Simulation summary

Task: estimate the r²SCAN result for YTh$_{3}$In$_{2}$ [Fmm2].
Answer: mean linear thermal expansion coefficient at room temperature within the full quasi-harmonic approximation (r2SCAN) 12.5 ×10⁻⁶ K⁻¹, proportion of the positive part of the thermal expansion coefficient α at room temperature cancelled by phonons with Grüneisen parameter γ < 0, from the r2SCAN functional 0.00 % and thermal expansion mismatch (r2SCAN mean α$_{L}$ over 300–1000 K vs. 8 × 10⁻⁶/K) 4.3 ×10⁻⁶ K⁻¹

Task: estimate the r²SCAN result for spinel MgRh$_{2}$O$_{4}$.
Answer: mean linear thermal expansion coefficient at room temperature within the full quasi-harmonic approximation (r2SCAN) 4.6 ×10⁻⁶ K⁻¹, proportion of the positive part of the thermal expansion coefficient α at room temperature cancelled by phonons with Grüneisen parameter γ < 0, from the r2SCAN functional 7 % and r2SCAN-calculated κ$_{ph}$/CLTE at room temperature 12.19 MW/m

Task: estimate the r²SCAN result for FeSi-type OsSi [P213].
Answer: mean linear thermal expansion coefficient at room temperature within the full quasi-harmonic approximation (r2SCAN) 4.4 ×10⁻⁶ K⁻¹ and proportion of the positive part of the thermal expansion coefficient α at room temperature cancelled by phonons with Grüneisen parameter γ < 0, from the r2SCAN functional 0.00 %

Q: What does r²SCAN give for CaPt$_{3}$O$_{6}$ [Cmmm]?
A: The mean linear thermal expansion coefficient at room temperature within the full quasi-harmonic approximation (r2SCAN) is 5.3 ×10⁻⁶ K⁻¹, the proportion of the positive part of the thermal expansion coefficient α at room temperature cancelled by phonons with Grüneisen parameter γ < 0, from the r2SCAN functional is 2 % and the r2SCAN-calculated κ$_{ph}$/CLTE at room temperature is 8.24 MW/m.

Task: estimate the r²SCAN result for Co$_{4}$RhIr [P4/mmm].
Answer: mean linear thermal expansion coefficient at room temperature within the full quasi-harmonic approximation (r2SCAN) 8.1 ×10⁻⁶ K⁻¹, proportion of the positive part of the thermal expansion coefficient α at room temperature cancelled by phonons with Grüneisen parameter γ < 0, from the r2SCAN functional 2 % and thermal stress coefficient on Si (CTE from r2SCAN) 1.83 MPa/K

Q: What does r²SCAN give for LaNiAsO6 [P6322]?
A: The mean linear thermal expansion coefficient at room temperature within the full quasi-harmonic approximation (r2SCAN) is 4.4 ×10⁻⁶ K⁻¹, the minimum eigenvalue of the thermal expansion tensor at room temperature calculated with r2SCAN is 1.4 ×10⁻⁶ K⁻¹ and the largest principal thermal expansion coefficient at room temperature calculated with r2SCAN is 5.7 ×10⁻⁶ K⁻¹.

Q: What does r²SCAN give for IrSi$_{3}$As$_{3}$ [Cm]?
A: The mean linear thermal expansion coefficient at room temperature within the full quasi-harmonic approximation (r2SCAN) is 5.8 ×10⁻⁶ K⁻¹ and the proportion of the positive part of the thermal expansion coefficient α at room temperature cancelled by phonons with Grüneisen parameter γ < 0, from the r2SCAN functional is 1 %.

Q: What does r²SCAN give for YCoB$_{4}$ [Pbam]?
A: The mean linear thermal expansion coefficient at room temperature within the full quasi-harmonic approximation (r2SCAN) is 6.9 ×10⁻⁶ K⁻¹ and the proportion of the positive part of the thermal expansion coefficient α at room temperature cancelled by phonons with Grüneisen parameter γ < 0, from the r2SCAN functional is 0.00 %.

Task: estimate the r²SCAN result for Li$_{4}$RuGa$_{2}$ [R-3m].
Answer: mean linear thermal expansion coefficient at room temperature within the full quasi-harmonic approximation (r2SCAN) 42.1 ×10⁻⁶ K⁻¹, proportion of the positive part of the thermal expansion coefficient α at room temperature cancelled by phonons with Grüneisen parameter γ < 0, from the r2SCAN functional 2 % and Young's modulus times the square of the r2SCAN mean linear thermal expansion coefficient at room temperature 64.3 J/(m³ K²)

Task: estimate the r²SCAN result for GeSi$_{2}$ [R-3m].
Answer: mean linear thermal expansion coefficient at room temperature within the full quasi-harmonic approximation (r2SCAN) 4.1 ×10⁻⁶ K⁻¹, proportion of the positive part of the thermal expansion coefficient α at room temperature cancelled by phonons with Grüneisen parameter γ < 0, from the r2SCAN functional 13 %, minimum eigenvalue of the thermal expansion tensor at room temperature calculated with r2SCAN 3.9 ×10⁻⁶ K⁻¹, largest principal thermal expansion coefficient at room temperature calculated with r2SCAN 4.1 ×10⁻⁶ K⁻¹ and spread of the three axial thermal expansion coefficients at room temperature (r2SCAN) 0.2 ×10⁻⁶ K⁻¹

Task: estimate the r²SCAN result for YReCo [Imma].
Answer: mean linear thermal expansion coefficient at room temperature within the full quasi-harmonic approximation (r2SCAN) 8.6 ×10⁻⁶ K⁻¹, proportion of the positive part of the thermal expansion coefficient α at room temperature cancelled by phonons with Grüneisen parameter γ < 0, from the r2SCAN functional 0.00 % and thermal stress coefficient on Si (CTE from r2SCAN) 1.25 MPa/K

Q: What does r²SCAN give for SrCaZr2O6 [Pmc21]?
A: The mean linear thermal expansion coefficient at room temperature within the full quasi-harmonic approximation (r2SCAN) is 9.0 ×10⁻⁶ K⁻¹, the proportion of the positive part of the thermal expansion coefficient α at room temperature cancelled by phonons with Grüneisen parameter γ < 0, from the r2SCAN functional is 0.00 %, the minimum eigenvalue of the thermal expansion tensor at room temperature calculated with r2SCAN is 1.7 ×10⁻⁶ K⁻¹, the largest principal thermal expansion coefficient at room temperature calculated with r2SCAN is 12.3 ×10⁻⁶ K⁻¹, the spread of the three axial thermal expansion coefficients at room temperature (r2SCAN) is 10.6 ×10⁻⁶ K⁻¹ and the coefficient of linear thermal expansion α along the lowest-expansion axis (300 K, r²SCAN) is 1.7 ×10⁻⁶ K⁻¹.

Q: What does r²SCAN give for calcite-type AlBO$_{3}$?
A: The mean linear thermal expansion coefficient at room temperature within the full quasi-harmonic approximation (r2SCAN) is 5.4 ×10⁻⁶ K⁻¹, the proportion of the positive part of the thermal expansion coefficient α at room temperature cancelled by phonons with Grüneisen parameter γ < 0, from the r2SCAN functional is 0.00 % and the r2SCAN-calculated κ$_{ph}$/CLTE at room temperature is 8.35 MW/m.

Q: What does r²SCAN give for Cu$_{3}$As [Pmmn]?
A: The mean linear thermal expansion coefficient at room temperature within the full quasi-harmonic approximation (r2SCAN) is 29.3 ×10⁻⁶ K⁻¹, the proportion of the positive part of the thermal expansion coefficient α at room temperature cancelled by phonons with Grüneisen parameter γ < 0, from the r2SCAN functional is 0.00 % and the Young's modulus times the square of the r2SCAN mean linear thermal expansion coefficient at room temperature is 49.5 J/(m³ K²).

Q: What does r²SCAN give for AlAsO$_{4}$ [Cmmm]?
A: The mean linear thermal expansion coefficient at room temperature within the full quasi-harmonic approximation (r2SCAN) is 6.2 ×10⁻⁶ K⁻¹, the proportion of the positive part of the thermal expansion coefficient α at room temperature cancelled by phonons with Grüneisen parameter γ < 0, from the r2SCAN functional is 0.00 % and the r2SCAN-calculated κ$_{ph}$/CLTE at room temperature is 8.30 MW/m.

Task: estimate the r²SCAN result for Th3P4-type La$_{3}$Se$_{4}$.
Answer: mean linear thermal expansion coefficient at room temperature within the full quasi-harmonic approximation (r2SCAN) 18.9 ×10⁻⁶ K⁻¹ and proportion of the positive part of the thermal expansion coefficient α at room temperature cancelled by phonons with Grüneisen parameter γ < 0, from the r2SCAN functional 0.00 %

Q: What does r²SCAN give for Al$_{2}$Ta$_{6}$O$_{11}$ [P-3m1]?
A: The mean linear thermal expansion coefficient at room temperature within the full quasi-harmonic approximation (r2SCAN) is 4.0 ×10⁻⁶ K⁻¹, the proportion of the positive part of the thermal expansion coefficient α at room temperature cancelled by phonons with Grüneisen parameter γ < 0, from the r2SCAN functional is 2 % and the r2SCAN-calculated κ$_{ph}$/CLTE at room temperature is 6.62 MW/m.

Task: estimate the r²SCAN result for lime (CaO).
Answer: mean linear thermal expansion coefficient at room temperature within the full quasi-harmonic approximation (r2SCAN) 12.2 ×10⁻⁶ K⁻¹, proportion of the positive part of the thermal expansion coefficient α at room temperature cancelled by phonons with Grüneisen parameter γ < 0, from the r2SCAN functional 0.00 % and abs(mean α$_{L}$ − 17 × 10⁻⁶/K) at room temperature (r²SCAN) 5.4 ×10⁻⁶ K⁻¹
In experiments on it, the linear thermal expansion coefficient is 13 10⁻⁶/K (ceramic, 293 to 1273 K).

Task: estimate the r²SCAN result for Zn2SiO4 [I-42d].
Answer: mean linear thermal expansion coefficient at room temperature within the full quasi-harmonic approximation (r2SCAN) 2.3 ×10⁻⁶ K⁻¹ and proportion of the positive part of the thermal expansion coefficient α at room temperature cancelled by phonons with Grüneisen parameter γ < 0, from the r2SCAN functional 38 %
Measurements on Zn2SiO4 (phase not stated) find a linear thermal expansion coefficient of 0.8 10⁻⁶/K (ceramic, 298 to 373 K, about 95% pure, balance glass).

Task: estimate the r²SCAN result for Al$_{16}$Sb$_{15}$Te [I-43m].
Answer: mean linear thermal expansion coefficient at room temperature within the full quasi-harmonic approximation (r2SCAN) 5.6 ×10⁻⁶ K⁻¹ and proportion of the positive part of the thermal expansion coefficient α at room temperature cancelled by phonons with Grüneisen parameter γ < 0, from the r2SCAN functional 23 %

Task: estimate the r²SCAN result for BeAl$_{31}$As$_{32}$ [P-43m].
Answer: mean linear thermal expansion coefficient at room temperature within the full quasi-harmonic approximation (r2SCAN) 4.8 ×10⁻⁶ K⁻¹ and proportion of the positive part of the thermal expansion coefficient α at room temperature cancelled by phonons with Grüneisen parameter γ < 0, from the r2SCAN functional 19 %

Q: What does r²SCAN give for CoMn$_{3}$N$_{4}$ [C2/m]?
A: The mean linear thermal expansion coefficient at room temperature within the full quasi-harmonic approximation (r2SCAN) is 10.6 ×10⁻⁶ K⁻¹ and the proportion of the positive part of the thermal expansion coefficient α at room temperature cancelled by phonons with Grüneisen parameter γ < 0, from the r2SCAN functional is 0.00 %.

Q: What does r²SCAN give for MgSc$_{2}$S$_{4}$ thiospinel?
A: The mean linear thermal expansion coefficient at room temperature within the full quasi-harmonic approximation (r2SCAN) is 7.7 ×10⁻⁶ K⁻¹ and the proportion of the positive part of the thermal expansion coefficient α at room temperature cancelled by phonons with Grüneisen parameter γ < 0, from the r2SCAN functional is 10 %.

Q: What does r²SCAN give for epsilon-Cu3Sn [Pmmn]?
A: The mean linear thermal expansion coefficient at room temperature within the full quasi-harmonic approximation (r2SCAN) is 22.6 ×10⁻⁶ K⁻¹, the proportion of the positive part of the thermal expansion coefficient α at room temperature cancelled by phonons with Grüneisen parameter γ < 0, from the r2SCAN functional is 0.00 % and the Young's modulus times the square of the r2SCAN mean linear thermal expansion coefficient at room temperature is 45.0 J/(m³ K²).
Measurements on it find a linear thermal expansion coefficient of 19 10⁻⁶/K (polycrystal, 293 K, push-rod dilatometry from -50 to 200 C).